Experimentally, AgIn2 (I4/mcm) has a volume of 22.17 Å³/atom (diffraction). PET-OMat-S (machine-learned potential) gives trigonal AgIn2 (space group P-3m1) a volume of 24 Å³ per atom. GGA-PBE predicts that Zn2GaSc3O8 (space group Cm) has a density of 4.555 g/cm³, a mean distance to the nearest neighbour of 1.999 Å, a lattice constant a of 17.54 Å, a lattice constant b of 3.344 Å, a lattice constant c of 5.795 Å and a β of the conventional cell of 96.29 °. In the lab, HfO2 (P21/c) shows a formation enthalpy of -1144.7 kJ/mol (monoclinic, 298 K). GGA-PBE predicts that baddeleyite-type hafnium oxide has a formation energy of -3.5 eV per atom. GGA-PBEsol predicts that tetragonal YIn4N5 (space group I4/m) has a volume of 13 Å³ per atom.